1. hcp Hf [P63/mmc], at 1.5 GPa: GGA-PBEsol lattice constant a 3.142 Å, lattice constant c 4.975 Å, density 13.94 g/cm³, mean distance to the nearest neighbour 3.079 Å, shortest distance from Hf to its first shell of neighbours 3.079 Å, longest distance from Hf to its first shell of neighbours 3.142 Å; vs measured: Hf (hcp, P63/mmc) at ambient pressure: a = 3.2, c = 5.08 Å (298 K); Hf (α, P63/mmc) at ambient pressure: density = 13.1 g/cm³ (300 K)
2. P [Cmce], +1.6% biaxial strain in the (010) plane: PBE+D4 density of states within about 0.2 eV of the Fermi level 0.037 states/eV per atom, energy relative to the unstrained cell 4.805 meV/atom, mean in-plane stress, positive in tension 2.525 GPa
3. intermetallic VW [#141], -4.5% (001) biaxial strain: GGA-PBEsol volume 13.7 Å³/atom
4. Al1 B1 N2 [#160]: GGA-PBE mean electron mass 0.43 m_e
5. Ge4 S1 Se1 Te2 [#12]: PET-OMat-S (machine-learned potential) shear modulus (Hill average) 28.62 GPa, Young's modulus (Hill average) 72.19 GPa
6. B4 MgO: LDA theoretical band gap 3.54 eV; vs measured: MgO (Fm-3m): band gap = 7.8 eV
7. iron zinc oxide (Fe5ZnO8) [#216], uniaxial strain ε = -0.5% along [111]: GGA-PBEsol (remark: not the ground state) density of states within about 0.4 eV of the Fermi level 0.751 states/eV per atom, spin polarisation near the Fermi level -94.43 %, largest spin moment on one atom 3.364 μB, energy relative to the unstrained cell 0.076 meV/atom, uniaxial stress, positive in tension -0.556 GPa
8. Fe2ZrSi2 [I4/mmm]: GGA-PBEsol lattice constant a 3.808 Å, lattice constant c 9.260 Å, density 6.408 g/cm³, mean distance to the nearest neighbour 2.359 Å
9. molybdenum rhenium sulfide (Mo3ReS8) [#187], -1.2% (0001) biaxial strain: r²SCAN+D3(BJ) strain normal to the (0001) plane 0.619 %
10. InGaSb2 [P3m1]: LDA volume 30.7 Å³/atom
11. wurtzite InAs [P63mc], -0.5% biaxial strain in the (0001) plane: GGA-PBEsol (remark: without LO-TO splitting) top optical phonon 215 cm-1; vs measured: InAs (P63mc): highest zone-centre phonon = 217.2 cm⁻¹ (nanostructure, 78 K, Raman scattering)
12. cesium titanium bromide (CsTiBr3) [#194], uniaxial strain ε = +3% along [1-100]: GGA-PBE net moment 0.30 μB/atom